With a fit to the RPA's screening (on r2SCAN's bands), we obtain for CuAu-I AlGaAs2 a reciprocal screening length of 1.19 Å⁻¹. Calculations on RbGdO2 (R-3m) with r2SCAN meta-GGA yield a ΔHf of -2.86 eV atom⁻¹. With PBEsol+DMFT at 1200 K with a fixed double counting, paramagnetic, we obtain for full-Heusler FeCo2Si (double counting: fixed, kelvin: 1200) a DMFT gap in the paramagnetic phase of 0.0 eV, a largest persistent on-site moment along one axis in the paramagnetic DMFT solution of 2.4 μ_B and a maximum DMFT instantaneous local moment √⟨m_z²⟩ of 2.64 μ_B. With r2SCAN+rVV10, we obtain for Ta2NiS5 (Cmcm) a calculated density of 6.12 g/cm^3, a decomposition energy ΔEd (compound minus competing phases) of 1 meV atom⁻¹, an E_coh per atom of 5.69 eV atom⁻¹ and a total density of states (TDOS) at EF of 0.102 per eV per atom. With DFT (PBE), we obtain for Be2Tc (P63/mmc) a magnetic moment per atom of 0.00 Bohr magnetons per atom. With r2SCAN meta-GGA, we obtain for Mg2BaF6 (Fd-3m) a calculated density of 4.02 g/cm^3, a decomposition energy ΔEd (compound minus competing phases) of 135 meV atom⁻¹ and an E_coh per atom of 5.02 eV atom⁻¹. Calculations on LiBO2 (P21/c) with DFT (PBE) yield a cell volume per atom of 9.9 Å^3/atom. Experimentally, it has a volume of 9.26 Å³/atom (diffraction). With r2SCAN+rVV10, we obtain for Li5SbS (I41md) a magnetic moment per atom of 0.00 Bohr magnetons per atom. Calculations on double perovskite TaInCa2O6 with DFT (PBE) yield a calculated density of 6.11 g/cm^3, a decomposition energy ΔEd (compound minus competing phases) of 1 meV atom⁻¹ and an E_coh per atom of 5.99 eV atom⁻¹. Calculations on MoLi3Br6 (P-62m) with r2SCAN+D4 yield a ΔHf of -1.34 eV atom⁻¹. Calculations on CrScN2 (R-3m) with HSE06 hybrid DFT yield a band gap narrowing due to parallel spin alignment (HSE06) of 2.13 eV and an Eg (HSE06, FM) of 0.33 eV. With DFT (PBE), we obtain for BeFe2B2 (P4/mbm) a calculated density of 6.07 g/cm^3, a decomposition energy ΔEd (compound minus competing phases) of -95 meV atom⁻¹, an E_coh per atom of 5.63 eV atom⁻¹ and a total density of states (TDOS) at EF of 0.36 per eV per atom.